Simulation summary

We ran DFT (PBEsol) on Mg2Mn2SeTe3 [P-4m2] (remark: not the ground state) and found that its volume is 30.2 Å³ per atom.
We ran PET-OMAD-S (machine-learned potential) on Ti2RuAgAl2 [P-6m2] and found that its c44 is 10.38 GPa, its Poisson's ratio (Hill) is 0.412, its isotropic aggregate VP is 5.176 km/s, its shear sound speed (polycrystalline) is 2.003 km/s and its Debye characteristic temperature from elastic data is 272.8 K.
When Ba2PdCuAl6 [R-3m] is calculated with r²SCAN+rVV10+SOC, the volume is 22.5 Å³ per atom.
We ran PET-OMat-S (machine-learned potential) on CaBa4Se3S2 [Cm] and found that its lowest Γ-point phonon frequency excluding acoustic modes (imaginary reported as negative) is -84.92 cm^-1.
We ran SOGGA11 on IrCoCuAl [F-43m] and found that its c12 is 167.7 GPa, its c44 is 120.6 GPa, its largest on-site spin moment is 0.972 Bohr magnetons and its Poisson's ratio (Hill) is 0.338.
When bcc tantalum metal ((111)-plane biaxial strain: -1.5%) is calculated with MS-B86bl, the ρλ perpendicular to the c-axis is 4.112 10⁻¹⁶ Ω m², the c-axis resistivity scaling figure of merit (ρ0λ) is 3.995 10⁻¹⁶ Ω m², the E_strained − E_unstrained is 6.974 meV/atom and the average in-plane stress (σxx + σyy)/2 (tensile > 0) is -4.430 GPa.
When Sr2LaHfO6 [C2/m] is calculated with MACE-MPA-0 (machine-learned potential), the highest zone-center phonon frequency of the computed cell is 650.4 cm^-1.
When LiScNiSn [F-43m] is calculated with HSE06 hybrid DFT (remark: doubtful), the electron band mass is 0.65 m_e.
When tantalum phosphide (TaP) [I41md] (-3.6% [001] uniaxial strain) is calculated with r2SCAN meta-GGA, the E_strained − E_unstrained is 15.80 meV/atom and the σ_uniaxial (tensile > 0) is -9.224 GPa.
When VHf2S2Se4 [C2] is calculated with BEEF-vdW, the net magnetization is 0.11 μB per atom.
We ran HSE12s on ZrHf2Ru3 [P4/mmm] (on the lattice of ZrTi2Ru3) and found that its computed band gap is 0.00 eV.
When LaPdP [I41md] is calculated with optB88-vdW, the volume is 21.6 Å³ per atom.
We ran WC on LaZn2GaGe [Imm2] and found that its N(E) within ~0.2 eV of EF is 0.289 states/eV per atom.
We ran r2SCAN meta-GGA on Fr2Na3Br4Cl [C2/m] and found that its volume is 35.2 Å³ per atom.
We ran rVV10 on Hf2Br5Cl [Amm2] and found that its bulk modulus B0 is 19 GPa.
We ran DFT (PBEsol) on BaSrAg2P2 [P-3m1] (-3.6% biaxial strain in the (0001) plane) (remark: without LO-TO splitting) and found that its ω_max(Γ) is 291 cm^-1.
We ran mBEEF on Li2SrSe2 [P-3m1] and found that its hole effective mass (harmonic mean over directions) is 0.610 m_e.
We ran HSE06 hybrid DFT on InAl3Sb2As2 [Cm] ((010) in-plane biaxial strain of +1.6%, no out-of-plane cell relaxation) and found that its computed smallest valence-to-conduction band gap at the same k-point is 0.450 eV, its E_strained − E_unstrained is 6.167 meV/atom and its average in-plane stress (σxx + σyy)/2 (tensile > 0) is 2.186 GPa.
When Ca3Ga6BiSb2 [C2/m] is calculated with DFT (PBEsol) (remark: without LO-TO splitting), the ω_max(Γ) is 213 cm^-1.
We ran r2SCAN meta-GGA on scandium aluminate (ScAlO3) [P21/m] ((100)-plane biaxial strain: +3%) and found that its static relative permittivity is 10.7.
When Ni3Co2Cu [P-3m1] is calculated with r2SCAN meta-GGA, the N(E) within ~0.2 eV of EF is 1.005 states/eV per atom, the spin polarisation of the electronic states near the Fermi level is -68.99 % and the largest on-site spin moment is 2.095 Bohr magnetons.
When Ta3Sn (Pm-3n) is measured, the volume is 18.36 Å³/atom (diffraction). We ran DFT (PBEsol) on Ta3Sn [Cmmm] and found that its volume is 18.2 Å³ per atom.
When HfZr2 [P-62m] is calculated with PET-OMat-S (machine-learned potential), the volume is 23.1 Å³ per atom.
When Ir2Ag [I4/mmm] is calculated with PET-OMAD-S (machine-learned potential), the ΔEf is 0.23 eV atom⁻¹.